| Crystal | Symmetry | System | Method | Result | measured |
|---|---|---|---|---|---|
| InAlTe2 | I4/mcm | - | HSE06+D3 | computed band gap 0.0 eV | - |
| orthorhombic thallium aluminum oxide TlAlO2 | #62 | - | hybrid DFT (HSE06) | computed least direct gap 3.75 eV | - |
| orthorhombic sodium lead oxide Na2Pb2O5 | #63 | temperature: 300 | DFT (r2SCAN) | lattice thermal conductivity along c at 300 K by the Boltzmann equation in r2SCAN 2.27 W/(m K) | - |
| hexagonal AsSi | #194 | - | hybrid DFT (HSE06) | computed band gap 0.8 eV | AsSi (C2/m): band gap 1.45 eV (powder, diffuse reflectance) |
| KNbB2O6 | Cm | - | DFT (r2SCAN) | electronic permittivity 3.14 | - |
| hexagonal rhenium osmium aluminum boride Re2Os4AlB5 | #187 | - | DFT (r2SCAN) | formation energy -0.2 eV/atom | - |
| CaCdPb | P-62m | - | DFT (r2SCAN) | density 7.18 g/cm³; energy above competing phases 8 meV/atom; cohesive energy 2.50 eV/atom; states at Fermi level 0.18 per eV per atom | - |
| tetragonal Na2OSb2Sc2 | #139 | - | r2SCAN+rVV10 | magnetic moment 0.0 μB/atom | - |
| orthorhombic Y-Ir compound Y3Ir | #62 | - | DFT (r2SCAN) | density 7.01 g/cm³; energy above competing phases 2 meV/atom; cohesive energy 5.47 eV/atom; states at Fermi level 0.98 per eV per atom | - |
| tetragonal rubidium barium tungsten oxide Rb4Ba5W7O28 | #81 | - | DFT (r2SCAN) | electronic permittivity 2.99; lowest optical vibration at Γ 14 cm⁻¹; highest vibration at Γ, with the longitudinal shift 947 cm⁻¹ | - |
| monoclinic Cd3Cl6Se2Zr | #3 | - | a calculation of effective masses (r2SCAN on HSE06+D3's structure, without spin-orbit coupling) | mean hole mass 0.94 mₑ; density-of-states mass of the electrons 0.63 mₑ; electron mass in the lightest direction 0.26 mₑ; electron mass in the heaviest direction 43.11 mₑ; electrons' distance to the next band at their edge 0.36 eV; density-of-states mass of the holes 2.16 mₑ | - |
| Cs2RbBiO4 | Pmmn | - | r2SCAN+rVV10 | density 5.14 g/cm³; cohesive energy 3.46 eV/atom | - |
| MgNi2P2 | I4/mmm | - | DFT (PBEsol) | resistivity at 300 K 16 μΩ cm | - |
| tetragonal cesium iron oxide CsFeO2 | #122 | - | DFT (r2SCAN) | volume 18 Å³/atom | - |
| monoclinic thallium barium scandium bromide TlBaScBr6 | #4 | - | DFT (r2SCAN) | density 4.70 g/cm³; energy above competing phases -9 meV/atom; cohesive energy 3.75 eV/atom | - |
| hexagonal BTeZr2 | #194 | - | PBE, from the Fermi surface | mean plasma frequency 3.76 eV | - |
| monoclinic sodium lutetium fluoride Na3LuF6 | #14 | - | DFT (r2SCAN) | formation energy -3.5 eV/atom | - |
| rhombohedral Ba3BrNaS3 | #160 | - | the Bethe-Salpeter equation (on r2SCAN's bands) | binding energy of the lowest singlet exciton by the Bethe-Salpeter equation 0.370 eV; height of the lowest singlet exciton above the lowest triplet 15.8 meV | - |
| Mg3WN4 | P-43m | temperature: 300 | Boltzmann equation in PET-MAD, on a structure that the potential relaxed and DFT didn't | share of the lattice thermal conductivity that is tunnelling between modes at 300 K by the Boltzmann equation in a learned potential 1 %; share of the heat-carrying phonons' scattering that is by four-phonon collisions at 300 K by the Boltzmann equation in a learned potential 3 %; free path beyond which half of the heat is carried at 300 K by the Boltzmann equation in a learned potential 168.5 nm | - |
| orthorhombic strontium magnesium phosphide SrMg4P | #63 | - | DFT (r2SCAN) | share of sunlight that a flat surface absorbs 34 %; plasmonic quality −ε1/ε2 at 532 nm 0.76; reflectance at 532 nm 65 %; transmittance of daylight through a film 10 nm thick 22 %; contrast of the reflectance between polarisations at 532 nm 16 points; ratio of the second-greatest to the greatest of the three principal plasma energies 0.97 | - |
| monoclinic CCsFO3Sn | #8 | - | DFT (r2SCAN) | volume 19 Å³/atom | - |
| trigonal bismuth chloride BiCl3 | #147 | - | r2SCAN+rVV10 | formation energy -1.2 eV/atom | BiCl3 (phase not stated): formation enthalpy -379 kJ/mol (298 K) |
| rhombohedral Li-Hg compound Li9Hg | #166 | - | r2SCAN, for the best-conducting or the mean polarisation | energy of the lowest plasmon for the best-conducting or the mean polarisation 7.27 eV | - |
| cubic lead platinum telluride PbPtTe | #198 | - | DFT (r2SCAN) | density 11.85 g/cm³; cohesive energy 4.01 eV/atom; states at Fermi level 0.191 per eV per atom | - |
| orthorhombic ClS | #41 | - | r2SCAN+rVV10 | density 2.12 g/cm³; energy above competing phases 6 meV/atom; cohesive energy 2.46 eV/atom | - |
| monoclinic As2LuP3 | #11 | gap: G0W0, wavelength: 1064, thickness: 500 | derived from G0W0@r2SCAN | computed band gap by G0W0 0.61 eV | - |
| cubic thallium tin chloride Tl2SnCl6 | #225 | - | r2SCAN+rVV10 | change of the mean refractive index with pressure 42.26 10⁻³ per GPa; largest stress-optic coefficient 18.77 per TPa; largest acousto-optic figure of merit for longitudinal sound 57.65 10⁻¹⁵ s³/kg; largest Brillouin figure n⁷p²/ρv 530 10⁻⁹ m² s/kg | - |
| tetragonal Yb-Co-Ga compound YbCoGa5 | #123 | - | DFT (PBEsol) | resistivity at 300 K 13 μΩ cm | - |
| CsPt4Si4 | I4/m | - | r2SCAN+rVV10, for the best-conducting or the mean polarisation | photon energy at which transitions between bands give an ε2 of 1 for the best-conducting or the mean polarisation 0.53 eV; energy of the lowest plasmon for the best-conducting or the mean polarisation 21.98 eV | - |
| cubic platinum zinc germanide PtZn6Ge | #225 | wavelength: 532, thickness: 10 | PBEsol, from the optical spectrum | plasma energy of the free electrons 7.30 eV | - |
| orthorhombic Cl2GeNa2Se | #31 | - | r2SCAN+rVV10 | density-of-states mass of the electrons 1.24 mₑ; electron mass in the lightest direction 0.14 mₑ; electrons' distance to the next band at their edge 0.68 eV; density-of-states mass of the holes 0.69 mₑ; hole mass in the lightest direction 0.12 mₑ; holes' distance to the next band at their edge 1.21 eV | - |
| monoclinic S6SbTaW2 | #12 | nonmagnetic calculation | optB86b-vdW | volume 20 Å³/atom | - |